Computed values

## ilmenite-type NaNbO3 (R-3)
r²SCAN results
heat of formation: -2.80 eV atom⁻¹
experiment: NaNbO3 (orthorhombic perovskite, Pbcm): formation enthalpy = -1299 kJ/mol, or -2.692 eV/atom (powder, 298 K, oxide melt solution calorimetry with thermochemical cycle)

## antifluorite dimagnesium germanide (Fm3̄m), 1.5 GPa
LDA results
remark: doubtful: the gap is so narrow that the bands may be inverted
effective mass of electrons: 0.22 mₑ
experiment: Mg2Ge (Fm-3m) at ambient pressure: electron mass = 0.18 m_e

## orthorhombic HfTaV₂Si₄ (Pmmm)
PET-MAD-S 1.6 (machine-learned potential) results
volume: 14.7 Å3/atom

## copper
GGA-PBE results
volume: 12.0 Å3/atom
experiment: volume = 11.58 Å³/atom (diffraction)

## MgZn2Se3 (P3m1), at 2 GPa
MACE-MPA-0 (machine-learned potential) results
volume: 24.0 Å3/atom

## LaMnCuIr2As12 (P-1)
SevenNet-0 (machine-learned potential) results
remark: without LO-TO splitting
maximum zone-center phonon frequency (no LO-TO splitting): 242 1/cm

## Y2C2N4O (C2/c), +1% biaxial strain in the (001) plane
GGA-PBE results
remark: doubtful
effective mass of electrons: 1.74 mₑ

## orthorhombic TaVN₂ (Imm2)
AM05 results
density of electronic states g(E) within roughly 0.2 eV on either side of the Fermi level: 0.099 states/eV per atom

## double perovskite MgLa₂ZrO₆
GGA-PBEsol results
heat of formation: -3.43 eV atom⁻¹

## tetragonal ordered GaP₀.₂₅As₀.₇₅ (I4̄2m)
TASK results
calculated bandgap energy: 1.63 eV
experiment: GaP0.25As0.75 (alloy, F-43m): band gap = 1.72 eV (film, photoluminescence)

## hexagonal TaMo₃S₈ (P6̄m2)
r²SCAN results
density of electronic states g(E) within roughly 0.4 eV on either side of the Fermi level: 0.169 states/eV per atom

## CrSBr, sheet, -2.4% uniaxial strain in its plane, at right angles to a shortest lattice vector
GGA-PBE results
total magnetic moment per atom: 1.00 μ_B/atom

## TiS2 (P-3m1), +0.75% uniaxial strain along [11-20]
WC results
remark: doubtful
density of electronic states g(E) within roughly 0.2 eV on either side of the Fermi level: 0.189 states/eV per atom

## SrGeTeO6 (P312)
LDA results
remark: doubtful: it includes the strain energy of another functional's geometry
heat of formation: -2.18 eV atom⁻¹

## rhombohedral Na₂Ti₃Cl₈ (R3m)
r²SCAN results
volume: 21.4 Å3/atom
experiment: volume = 22.04 Å³/atom (diffraction)

## trigonal Pb₃SeTe₂ (P3̄m1)
LDA results
calculated bandgap energy: 0.57 eV

## rhombohedral PbCdSe₂ (R3m)
SevenNet-l3i5 (machine-learned potential) results
C11: 43.16 GPa
C12: 26.50 GPa
C13: 28.85 GPa
C33: 62.18 GPa
C44: -0.36 GPa

## cuprostibite (dicopper antimonide), under biaxial strain of -0.75% in the (001) plane
LDA results
density of electronic states g(E) within roughly 0.2 eV on either side of the Fermi level: 0.278 states/eV per atom
energy relative to the unstrained structure: 0.843 meV/atom
average of the two in-plane principal stresses (tension taken as positive): -1.224 GPa

## L11 NiCu (R3̄m), 6 GPa
r2SCAN+rVV10 results
DOS(E_F): 0.720 states/eV per atom
mean Fermi velocity ⟨v_F⟩: 4.198 10⁵ m/s

## orthorhombic Mg₂Cd₃Hg₃Te₈ (P222)
HSE06@PBE results
calculated bandgap energy: 1.19 eV

## tetragonal Na₂PdH₄ (I4/mmm)
LDA results
calculated bandgap energy: 2.03 eV

## rhombohedral ordered Ge₀.₂₅Si₀.₇₅ (R3m), under biaxial strain of +3% in the (0001) plane
Tersoff (force field) results
energy relative to the unstrained structure: 22.93 meV/atom
average of the two in-plane principal stresses (tension taken as positive): 5.683 GPa

## HgZnSSe (R3m), -3.6% uniaxial strain along [0001]
LDA results
min. optical phonon freq. at Γ (imag. as negative): -26.96 1/cm

## monoclinic TaVS₅ (P2/m)
GGA-PBEsol results
crystallographic density D_x: 4.640 g/cm³
mean nearest-neighbour (NN) spacing: 2.290 Å
lattice constant a: 4.616 Å
unit-cell parameter b: 4.118 Å
c-axis lattice parameter: 14.77 Å
β (conventional cell): 91.00 °